When a neutral Ga vacancy (V$_\text{Ga}$) (site 2 of 2) in AlGaP$_{2}$ (space group P$\bar{4}$m2) (24-atom supercell) is calculated with B3LYP, the computed gap between filled and empty levels is 0.000 eV.
When the (010) face of TiVO$_{4}$ (space group Cmmm) (t$_{film}$ = 9.9 Å) is calculated with DFT (PBE), the density of states within about 0.2 eV of the Fermi level is 0.350 states/eV per atom, the spin polarisation near the Fermi level is 99.92 % and the largest spin moment on one atom is 1.370 μB.
When a two-dimensional crystal of HfSnS$_{2}$Se$_{2}$ (space group Cm) (1L nanosheet) is calculated with DFT-LDA, the density of states within about 0.2 eV of the Fermi level is 0.189 states/eV per atom.
When P at the O position (P$_\text{O}$) (site 1 of 2) in magnesium orthogermanate (Mg$_{2}$GeO$_{4}$) (space group P$\bar{3}$m1) (1 out of 16) is calculated with HSE06@PBE, the computed gap between filled and empty levels is 1.100 eV, the net spin moment of the cell is 1 μB and the largest spin moment on one atom is 0.257 μB.
We ran HSE06@PBE on a two-dimensional crystal of Bi$_{4}$SSe$_{5}$ (space group Pm) (1L nanosheet) and found that its computed band gap is 1.49 eV.
When a two-dimensional crystal of Mo$_{2}$Te$_{3}$S (space group Cm) (1L nanosheet) is calculated with DFT-LDA (remark: doubtful: it includes the strain energy of another functional's geometry), the formation energy is -0.43 eV per atom.
When the (110) surface of anatase TiO2 (space group I41/amd) (12.0 Å film) is calculated with hybrid DFT (HSE06), the computed smallest direct gap is 3.815 eV. As measured, bulk TiO2 (anatase, I41/amd) has a smallest direct gap of 3.98 eV (experiment quoted from earlier work).
We ran r²SCAN+rVV10 on PbSn$_{4}$Se$_{5}$ (space group I4/mmm) (remark: doubtful: it includes the strain energy of another functional's geometry) and found that its formation energy is -0.50 eV per atom.
We ran DFT (PBE) on Ga at the Zn position (Ga$_\text{Zn}$) (site 2 of 5) in HgZn$_{5}$SeTe$_{5}$ (space group P3m1) (1 out of 15) (remark: doubtful: it includes the strain energy of another functional's geometry) and found that its substitution energy is 0.65 eV.
We ran DFT (PBE) on the (10$\bar{1}$0) face of TiPdGe (space group P$\bar{6}$2m) (t$_{film}$ = 15.4 Å) and found that its density of states within about 0.2 eV of the Fermi level is 0.763 states/eV per atom.
We ran DFT-LDA on ThCr2Si2-type BaPd$_{2}$As$_{2}$ (space group I4/mmm) (remark: doubtful: it includes the strain energy of another functional's geometry) and found that its formation energy is -0.81 eV per atom.
We ran DFT-LDA on BiScTe3 (space group Cm) and found that its volume is 30.5 Å³ per atom.
We ran DFT (PBEsol) on copper incorporated on the magnesium sublattice (CuMg) (next to 2 As and 3 Br) in Mg4AsBr3Cl2 (space group P-62m, hexagonal) (6.25% Cu-doped) (remark: doubtful) and found that its net spin moment of the cell is 1.001 μB.
We ran DFT (PBEsol) on the (11$\bar{2}$0) face of LiRh (space group P$\bar{6}$m2) (t$_{film}$ = 6.6 Å) and found that its work function is 3.58 eV.
We ran DFT (PBEsol) on the (001) face of CdIn$_{2}$ (space group C2/m) (t$_{film}$ = 22.8 Å) and found that its computed band gap is 0.00 eV.
We ran HSE06@PBE on Al$_{8}$Te$_{2}$Se$_{3}$S$_{3}$ (space group Cm) and found that its computed smallest direct gap is 1.921 eV.
We ran rSCAN on a slab cut parallel to the (111) plane of elemental cadmium (Cd) (approx. thickness 13 Å, Sn instead of the outermost Cd) (remark: doubtful) and found that its density of states within about 0.2 eV of the Fermi level is 0.442 states/eV per atom.
When As at the P position (As$_\text{P}$) in o-zirconium ruthenium phosphide (1 out of 8) is calculated with rev-vdW-DF2, the density of states within about 0.4 eV of the Fermi level is 0.554 states/eV per atom.
When a neutral Ge vacancy (next to 4 Ge) in SnGe3 (space group P3m1) (36-atom cell) is calculated with DFT (r2SCAN), the density of states within about 0.4 eV of the Fermi level is 0.179 states/eV per atom.
We ran DFT (PBEsol) on a neutral Ge antisite on the Si site (Ge$_\text{Si}$) in SnGeSi$_{2}$O$_{8}$ (space group C2) (24-atom host supercell, chemical potentials taken from the elemental phases) and found that its formation energy is 3.53 eV.
When the (11-20) surface of NaCrSe2 (space group R-3m) (7.6 Å film) is calculated with DFT (PBE), the mean distance to the nearest neighbour is 2.574 Å, the distance between the film's outermost nuclei is 5.829 Å and the shortest distance between two atoms is 2.418 Å.
When a slab cut parallel to the (001) plane of Nb$_{3}$Au$_{2}$ (approx. thickness 8 Å, Zn instead of the outermost Au) is calculated with DFT (PBE), the density of states within about 0.2 eV of the Fermi level is 1.003 states/eV per atom.
We ran optB86b-vdW on pyrite-type palladium disulfide (space group Pa$\bar{3}$) and found that its density of states within about 0.4 eV of the Fermi level is 0.573 states/eV per atom.
When a sheet of Sn3GeS4Se4 (space group P3m1) (2 layers) is calculated with PBE+D3(BJ) (remark: doubtful), the electron affinity is 5.81 eV.